DFT results

We ran r2SCAN meta-GGA on Ga2 Pd8 Sn1 (No. 71) and found that its formation energy is -0.51 eV per atom. When YNiAl4 (Cmcm) is measured, the formation enthalpy is -327 kJ/mol, or -0.5649 eV/atom (high-temperature direct synthesis calorimetry). We ran r2SCAN meta-GGA on YNiAl4 (Pmma) and found that its formation energy is -0.52 eV per atom. When As1 Ce1 O1 Se2 (No. 11) is calculated with r2SCAN meta-GGA, the formation energy is -1.75 eV per atom. We ran r²SCAN+rVV10 on Cl5 Co1 La4 (No. 12) and found that its formation energy is -1.97 eV per atom. We ran r2SCAN meta-GGA on Ca1 Cu1 S3 Y1 (No. 62) and found that its formation energy is -1.88 eV per atom. We ran r²SCAN+U on Br6 Sr1 Tl1 U1 (No. 163) and found that its formation energy is -1.81 eV per atom. When Nb1 Te4 Zr1 (No. 12) is calculated with r²SCAN+rVV10, the formation energy is -0.76 eV per atom. When B2 Ir3 Tb1 (No. 191) is calculated with r2SCAN meta-GGA, the formation energy is -0.77 eV per atom. When ordered LaNiIn0.5Al0.5 (No. 8) is calculated with r2SCAN meta-GGA, the formation energy is -0.54 eV per atom. We ran r2SCAN meta-GGA on Ca3 Ga1 N3 (No. 14) and found that its formation energy is -0.95 eV per atom. When Cl18 Nb6 Sc1 Tl2 (No. 148) is calculated with r2SCAN meta-GGA, the formation energy is -1.62 eV per atom. We ran r2SCAN meta-GGA on Mn1 Ru1 Sn1 Ti1 (No. 119) and found that its formation energy is -0.37 eV per atom.